Formula; Space group; System; Functional; Result; experiment
SnSe; I4/m; -0.8% biaxial strain in the (001) plane; DFT (r2SCAN); volume 33.7 Å³/atom; unstrained SnSe (Fm-3m): volume = 27.27 Å³/atom (diffraction)
orthorhombic Ag2 Ge1 Te3; Cmc2_1; -; DFT-PBEsol; "lattice constant a 13.18 Å; lattice constant b 7.616 Å; lattice constant c 7.243 Å; density 6.133 g/cm³; mean distance to the nearest neighbour 2.642 Å"; -
Al7PBi2Sb4; R3m; -; DFT (r2SCAN); calculated band gap 0.16 eV; -
hexagonal Ge3 Pt7 Si1; P-6m2; -; hybrid DFT (HSE06); density of states within about 0.4 eV of the Fermi level 0.250 states/eV per atom; -
tetragonal Cu12 Fe1 In3; P4/mmm; +4.5% uniaxial strain along [100]; DFT-PBEsol; "density of states within about 0.4 eV of the Fermi level 0.431 states/eV per atom; spin polarisation near the Fermi level -31.75 %; largest spin moment on one atom 2.629 μB; uniaxial stress, positive in tension 2.296 GPa"; -
hexagonal Ba3 C3 N3 Rh1; P6_3/m; at 6 GPa; DFT (r2SCAN); calculated band gap 0.57 eV; -
triclinic C10H8FNO2S; P-1; -; SevenNet-0+D3(BJ) (machine-learned potential); energy of formation -0.22 eV/atom; -
tetragonal Hg1 Ir1 Li2; I4/mmm; -; hybrid DFT (HSE06); calculated band gap 0.00 eV; -